| Crystal | Symmetry | System | experiment | Method | Remark | Result |
|---|---|---|---|---|---|---|
| cesium iodide (CsI) | Fm-3m | ε_biax = +1.5% in the (001) plane | - | PBEsol | - | minimum optical phonon frequency ω_min at the Γ point (imaginary modes negative) 54.24 cm^-1 |
| AsNi6P3Sc | P-6m2 | uniaxial ε_[0001] = +2.4%, ε_⊥ = 0 | - | PBEsol | - | D(E) averaged from about 0.4 eV below to about 0.4 eV above E_F 0.580 states/eV per atom |
| titanium aluminum nitride (Ti2AlN3) | C2/m | - | - | PET-OMat-S (machine-learned potential) | - | minimum optical phonon frequency ω_min at the Γ point (imaginary modes negative) 197.0 cm^-1 |
| PbSnHf2O6 | P4/mmm | - | - | PBEsol | doubtful | cell volume per atom 13.8 Å³/atom |
| intermetallic TiW | Pm-3m | under uniaxial strain of +2.4% in the [111] direction | - | PBEsol | - | cell volume per atom 15.7 Å³/atom |
| P-AuBr | - | - | - | r2SCAN+D3(BJ) | - | bulk modulus 19 GPa |
| Be5S4Se | I-4m2 | - | - | LDA | - | cell volume per atom 14.2 Å³/atom |
| GeN8Si5 | Pm | ε_biax = -3% in the (001) plane | - | PBE | - | cell volume per atom 10.5 Å³/atom |
| half-Heusler BiLuPt | - | - | - | PW91 | - | D(E) averaged from about 0.2 eV below to about 0.2 eV above E_F 0.082 states/eV per atom |
| InGa2Al2Sb5 | Imm2 | - | - | TPSS | - | computed direct band gap 0.288 eV |
| GeMgO3 | C2/m | - | GeMgO3 (Pbca): optical gap 5.68 eV (polycrystal, 295 K, diffuse reflectance) | PBE | - | computed band-gap energy 2.72 eV |
| HfO8SiZr2 | Cmmm | - | - | optB88-vdW | - | computed direct band gap 2.410 eV |
| strontium indium vanadium oxide (Sr2InVO6) | Fm-3m | +2.25% shear, axes [110] and [001] | - | PBEsol | - | computed band-gap energy 1.64 eV |
| indium gallium nitride (InGa2N3) | P3m1 | - | - | PBEsol | - | cell volume per atom 12.7 Å³/atom |
| scandium indium gallium nitride (ScInGa2N4) | Pm | under uniaxial strain of +1.5% in the [100] direction | - | PBE | without LO-TO splitting | highest optical phonon frequency at Γ 626 cm^-1 |
| tantalum selenide (Ta3Se8) | R-3 | - | - | r²SCAN | - | D(E) averaged from about 0.4 eV below to about 0.4 eV above E_F 0.394 states/eV per atom |
| AlAs3B5N3 | Cm | - | - | PET-OMAD-S (machine-learned potential) | - | G_VRH 108.0 GPa; Hill-averaged Young's modulus 265.9 GPa |
| AsGa4PSb2 | Pm | under uniaxial strain of +2.4% in the [100] direction | - | PBEsol | - | total energy per atom referenced to zero strain 2.820 meV atom⁻¹; uniaxial tensile stress (negative in compression) 1.533 GPa |
| GeHgTe2 | R-3m | - | - | PBE | - | bulk modulus 48 GPa |
| TlBiTe2 | R-3m | - | - | WC | - | cell volume per atom 33.5 Å³/atom |
| I6KNa2Sb | P4/m | - | - | PBEsol | - | cell volume per atom 44.0 Å³/atom |
| hafnium zirconium vanadium nitride (HfZr6VN8) | P2/m | - | - | PBEsol | - | cell volume per atom 11.4 Å³/atom |
| orthorhombic InS | - | ε_biax = -1.5% in the (001) plane | unstrained InS (Pnnm): volume 23.29 Å³/atom (diffraction) | PET-MAD-S 1.6 (machine-learned potential) | doubtful: it relaxed to a cell whose proportions differ from the given one's by over 8% | cell volume per atom 24.2 Å³/atom |
| Ga2PSb | P-4m2 | ε_biax = +1.5% in the (001) plane | - | PBEsol | - | total energy per atom referenced to zero strain 3.320 meV atom⁻¹; avg. in-plane stress (+ = tension) 1.531 GPa |